Computed values

Experiment gives Ge (Fd-3m) at ambient pressure a longitudinal speed of sound of 5.41 km/s and a Debye temperature of 360 K (approximate value). Experiment gives Ge (cubic, Fd-3m) at ambient pressure a transverse speed of sound of 3.2 km/s. PET-OMAD-S (machine-learned potential) predicts that germanium (at p = 1.5 GPa) has a longitudinal wave speed c_L in a polycrystal of 4.764 km/s, a speed of sound (shear waves, polycrystal) of 2.686 km/s and a Θ_D (elastic) of 316.0 K. MACE-MPA-0 (machine-learned potential) predicts that Ba1 O6 Pb1 S1 (space group F4̄3m, #216) has a longitudinal wave speed c_L in a polycrystal of 3.124 km/s, a speed of sound (shear waves, polycrystal) of 1.652 km/s and a Θ_D (elastic) of 214.8 K. SevenNet-0 (machine-learned potential) gives ordered CdTe₀.₇₅Se₀.₂₅ (space group Pm3̄m, #221) a longitudinal wave speed c_L in a polycrystal of 3.260 km/s, a speed of sound (shear waves, polycrystal) of 1.569 km/s and a Θ_D (elastic) of 173.4 K. PBEsol gives S1 Sn1 Te1 (space group F4̄3m, #216) (cell parameters taken from MoSTe) a longitudinal wave speed c_L in a polycrystal of 4.278 km/s, a speed of sound (shear waves, polycrystal) of 1.558 km/s and a Θ_D (elastic) of 188.8 K. In the lab, AlN (P63mc) shows a longitudinal speed of sound of 10400 m/s (single crystal, thickness extensional mode) and a Debye temperature of 1000 K (calorimetric, Debye fit to Cp over wide temperature range). In the lab, AlN (wurtzite, P63mc) shows a transverse speed of sound of 6333 m/s, or 6.333 km/s. PET-OMAD-S (machine-learned potential) predicts that rock-salt aluminum nitride has a longitudinal wave speed c_L in a polycrystal of 11.55 km/s, a speed of sound (shear waves, polycrystal) of 7.354 km/s and a Θ_D (elastic) of 1190 K. As measured, Mo (Im-3m) has a longitudinal speed of sound of 6250 m/s (bcc), a transverse speed of sound of 3.51 km/s and a Debye temperature of 450 K (bcc). SevenNet-l3i5 (machine-learned potential) predicts that Mo (space group Im-3m) has a longitudinal wave speed c_L in a polycrystal of 5.618 km/s, a speed of sound (shear waves, polycrystal) of 1.812 km/s and a Θ_D (elastic) of 244.0 K. In the lab, Pd (Fm-3m) shows a longitudinal speed of sound of 4540 m/s, or 4.54 km/s (fcc, 293 K), a transverse speed of sound of 1932 m/s (polycrystal, 293 K) and a Debye temperature of 275 K (from elastic constants, elastic constants extrapolated to 0 K). PET-OMat-S (machine-learned potential) gives palladium a longitudinal wave speed c_L in a polycrystal of 4.242 km/s, a speed of sound (shear waves, polycrystal) of 1.772 km/s and a Θ_D (elastic) of 240.2 K. SevenNet-l3i5 (machine-learned potential) predicts that Ni1 Ti2 (space group Fm3̄m, #225) has a longitudinal wave speed c_L in a polycrystal of 4.434 km/s, a speed of sound (shear waves, polycrystal) of 1.538 km/s and a Θ_D (elastic) of 204.5 K.